When AgPtSrGe2 (F222, orthorhombic) is calculated with DFT (PBEsol), the density of states within about 0.4 eV of the Fermi level is 0.464 states/eV per atom and the highest zone-centre vibration of the computed cell is 210.2 cm⁻¹.

We ran HSEsol+SOC on Ta4Ti2ZrHfGe4 (Amm2, orthorhombic) and found that its density of states within about 0.4 eV of the Fermi level is 0.404 states/eV per atom.

When SrTaP2O8 (C2/m) is calculated with WC, the density of states within about 0.4 eV of the Fermi level is 0.408 states/eV per atom.

We ran optB88-vdW on Al2B5N6P (R3m) and found that its density of states within about 0.4 eV of the Fermi level is 0.034 states/eV per atom.

When Cu4Cd4As3P (I4mm, tetragonal) is calculated with HISS, the density of states within about 0.4 eV of the Fermi level is 0.174 states/eV per atom.

We ran GAM on AgPd2Ba2 (C2/m, monoclinic) and found that its density of states within about 0.4 eV of the Fermi level is 0.530 states/eV per atom.

We ran PBEsol+SOC on AgCoLaSi2 (F222, orthorhombic) and found that its density of states within about 0.4 eV of the Fermi level is 0.692 states/eV per atom, its largest spin moment on one atom is 1.092 μB and its largest orbital moment on one atom, in size is 0.133 μB.

We ran HISS on Zn3VNb2Ti6 (Cmmm, orthorhombic) (ε_biax = +2.4% in the (001) plane, all other strains zero) and found that its density of states within about 0.4 eV of the Fermi level is 0.829 states/eV per atom, its energy relative to the unstrained cell is 15.98 meV/atom and its mean in-plane stress, positive in tension is 6.246 GPa.

We ran r2SCAN+SOC on ordered Zr0.5Ti0.5V5 (C2/m, monoclinic) and found that its density of states within about 0.4 eV of the Fermi level is 1.573 states/eV per atom.

We ran MS-B86bl on WTi3O8 (Immm, orthorhombic) and found that its density of states within about 0.4 eV of the Fermi level is 0.400 states/eV per atom, its spin polarisation near the Fermi level is 49.05 % and its largest spin moment on one atom is 0.808 μB.

When Al3CuRuFe (I4/mmm, tetragonal) is calculated with hybrid DFT (HSE06), the density of states within about 0.4 eV of the Fermi level is 0.241 states/eV per atom.

We ran OFR2 on Zr5HfMg3N3 (Cm, monoclinic) and found that its density of states within about 0.4 eV of the Fermi level is 0.586 states/eV per atom.

We ran PBEsol+SOC on PbFe2Ba3O9 (P-3m1, trigonal) (remark: not the ground state) and found that its density of states within about 0.4 eV of the Fermi level is 0.290 states/eV per atom, its largest spin moment on one atom is 2.884 μB and its largest orbital moment on one atom, in size is 0.022 μB.

We ran optB88-vdW on Hg2NiCo (P4/mmm, tetragonal) and found that its density of states within about 0.4 eV of the Fermi level is 1.191 states/eV per atom, its spin polarisation near the Fermi level is -43.72 % and its largest spin moment on one atom is 1.138 μB.

When Ni2ZrSc (Cmmm, orthorhombic) is calculated with SCAN+rVV10, the density of states within about 0.4 eV of the Fermi level is 0.815 states/eV per atom.

When Ta2Y3La2O12 (C2/m, monoclinic) is calculated with HLE17 (remark: doubtful: a missing or small moment may come from starting with too little spin, or none), the density of states within about 0.4 eV of the Fermi level is 0.122 states/eV per atom.

We ran DFT (PBEsol) on ZrTaN2 (P-62m, hexagonal) (at the lattice parameters of TaNbN2) and found that its density of states within about 0.4 eV of the Fermi level is 0.447 states/eV per atom.

When tetragonal MnN (under biaxial strain of +2.4% in the (001) plane) is calculated with DFT (PBEsol), the density of states within about 0.4 eV of the Fermi level is 0.487 states/eV per atom, the highest zone-centre vibration of the computed cell is 555.1 cm⁻¹, the largest spin moment on one atom is 2.838 μB, the energy relative to the unstrained cell is 14.41 meV/atom and the mean in-plane stress, positive in tension is 10.59 GPa. When unstrained MnN (theta-MnN, tetragonally distorted NaCl type, I4/mmm) is measured, the ordered moment is 3.3 μB (for Mn, 300 K, neutron powder diffraction).

We ran hybrid DFT (HSE06) on Ta6C5 (C2/m, monoclinic) (ε_biax = +2% in the (001) plane, all other strains zero) and found that its density of states within about 0.4 eV of the Fermi level is 0.279 states/eV per atom, its energy relative to the unstrained cell is 19.46 meV/atom and its mean in-plane stress, positive in tension is 12.48 GPa.

We ran DFT (PBEsol) on TiZr4WN6 (P4mm, tetragonal) and found that its density of states within about 0.4 eV of the Fermi level is 0.423 states/eV per atom.

When Ga3CuIn2O6 (C2/m, monoclinic) (under biaxial strain of -3% in the (001) plane) is calculated with DFT-LDA, the density of states within about 0.4 eV of the Fermi level is 0.219 states/eV per atom.

We ran HISS on Ni3ScB2 (P6/mmm, hexagonal) and found that its density of states within about 0.4 eV of the Fermi level is 0.387 states/eV per atom and its highest zone-centre vibration of the computed cell is 688.4 cm⁻¹.

We ran hybrid DFT (HSE06) on In3N2As (Cm, monoclinic) and found that its density of states within about 0.4 eV of the Fermi level is 0.051 states/eV per atom.

When Cu3Rh2IrMg6 (C2/m, monoclinic) (under 3 GPa pressure) is calculated with DFT-LDA, the density of states within about 0.4 eV of the Fermi level is 0.331 states/eV per atom.

When C11b Ni2Ta is calculated with DFT-LDA, the density of states within about 0.4 eV of the Fermi level is 0.497 states/eV per atom.

When CuGeSb (P213) is calculated with LAK, the density of states within about 0.4 eV of the Fermi level is 0.440 states/eV per atom.

We ran AM05 on GaAlPt4Sc6 (C2/m, monoclinic) and found that its density of states within about 0.4 eV of the Fermi level is 0.609 states/eV per atom.

We ran hybrid DFT (HSE06) on Cu2PtLiTi8 (C2/m, monoclinic) and found that its density of states within about 0.4 eV of the Fermi level is 0.454 states/eV per atom, its highest zone-centre vibration of the computed cell is 472.1 cm⁻¹ and its energy of mixing from Ti4LiCu and Ti4PtCu in the Cmmm structure is 3.559 meV/atom.

When Ni2PtAg3Bi6 (R-3) (-0.5% biaxial strain in the (0001) plane) is calculated with r2SCAN+SOC, the density of states within about 0.4 eV of the Fermi level is 0.375 states/eV per atom, the energy relative to the unstrained cell is 0.350 meV/atom and the mean in-plane stress, positive in tension is -0.518 GPa.

When Bi2Sc3Se (C2/m, monoclinic) is calculated with hybrid DFT (HSE06), the density of states within about 0.4 eV of the Fermi level is 0.344 states/eV per atom.

We ran DFT (PBEsol) on BiCdEuK2Sb (I2_12_12_1, orthorhombic) and found that its density of states within about 0.4 eV of the Fermi level is 1.471 states/eV per atom, its spin polarisation near the Fermi level is 96.17 % and its largest spin moment on one atom is 6.812 μB.

When CoCN2 (R-3m) is calculated with r2SCAN+rVV10 (remark: doubtful: a missing or small moment may come from starting with too little spin, or none), the density of states within about 0.4 eV of the Fermi level is 0.399 states/eV per atom.